Simulation summary

Q: What does r2SCAN+rVV10+SOC give for KYF2I2 in R3m?
A: The theoretical smallest direct gap is 0.580 eV.

Q: What does GGA-PBEsol give for Zn6S5Se in P-4m2 (+4.5% [110] uniaxial strain)?
A: The theoretical smallest direct gap is 1.720 eV.

Measurements on unstrained SiC (3C, F-43m) find a smallest direct gap of 6.0 eV (298 K).
Q: What does GW (G0W0@PBE) give for beta-carborundum (+0.75% (110) biaxial strain)?
A: The theoretical smallest direct gap is 5.447 eV.

Task: estimate the HSE result for hafnium titanate in P-4m2 (at 9 GPa).
Answer: theoretical smallest direct gap 4.002 eV

Task: estimate the WC result for Na2HCl in P4/mbm.
Answer: theoretical smallest direct gap 3.243 eV

In experiments on unstrained SiO2 (P42/mnm), the optical gap is 8.75 eV (single crystal, 290 K, optical absorption threshold).
Task: estimate the PBE+D3(BJ) result for α-quartz SiO2 in P3121 (-1% biaxial strain in the (0001) plane).
Answer: theoretical smallest direct gap 6.164 eV

Task: estimate the optB88-vdW result for double perovskite Cs2CuBiCl6 (at 4 GPa).
Answer: theoretical smallest direct gap 2.056 eV

Q: What does TASK give for Os2Ge3 in P-4c2?
A: The theoretical smallest direct gap is 1.074 eV.

Q: What does HSE06@PBE give for Hf2S3O in P2_1 (-2.4% (100) biaxial strain)?
A: The theoretical smallest direct gap is 2.562 eV.

Task: estimate the PBE+D3(BJ) result for H2Sb2HfO6 in P-3m1 (at 6 GPa).
Answer: theoretical smallest direct gap 2.764 eV

Task: estimate the HSE06@PBE result for InGaAlSb3 in Imm2 (+1% (100) biaxial strain).
Answer: theoretical smallest direct gap 0.676 eV

Q: What does TPSS give for PHF2 in P2_12_12_1 ((001) biaxial strain, ε∥ = -2.25%, ε⊥ = 0)?
A: The theoretical smallest direct gap is 3.227 eV.

Q: What does GW (G0W0@LDA) give for titanium oxydifluoride in P4/mmm (at 3 GPa)?
A: The theoretical smallest direct gap is 4.368 eV.

Q: What does PBE0@PBE give for MgPbAl4O8 in F-43m (lattice fixed to that of MgCdAl4O8)?
A: The theoretical smallest direct gap is 4.718 eV.

Task: estimate the HSE result for aluminium thiophosphate in I222 (+2.4% (001) biaxial strain).
Answer: theoretical smallest direct gap 3.676 eV

Q: What does mBJ+SOC give for caesium hexafluorohafnate in Fm-3m (at 5 GPa)?
A: The theoretical smallest direct gap is 9.442 eV.

Task: estimate the TPSS result for SnGe2Si2 in Cm (-2% (100) biaxial strain).
Answer: theoretical smallest direct gap 0.412 eV

Q: What does HSE give for Sc3Al2GaN6 in C2/m?
A: The theoretical smallest direct gap is 1.888 eV.

Task: estimate the rev-vdW-DF2+U result for Cu2InAlO4 in P-3m1.
Answer: theoretical smallest direct gap 1.809 eV

Q: What does PBE0@PBE give for CdHgS2 in P-4m2 (+2% [110] uniaxial strain)?
A: The theoretical smallest direct gap is 1.830 eV.

In the lab, unstrained ScNbO4 (monoclinic wolframite-type, P2/c) shows a band gap of 4.8 eV (powder, UV-vis diffuse reflectance).
Q: What does HSEsol give for wolframite-type scandium orthoniobate (+2% (001) biaxial strain)?
A: The theoretical smallest direct gap is 5.001 eV.

Task: estimate the GGA-PBEsol result for GaAlAs2 in R3m.
Answer: theoretical smallest direct gap 0.925 eV

In the lab, ZnTe (F-43m) shows a band gap of 2.26 eV.
Task: estimate the HSE06@PBE result for zinc-blende ZnTe.
Answer: theoretical smallest direct gap 2.230 eV

In the lab, LiCl (Fm-3m) at ambient pressure shows a band gap of 9.33 eV.
Task: estimate the GGA-PBE result for B1 lithium chloride (at 6 GPa).
Answer: theoretical smallest direct gap 7.203 eV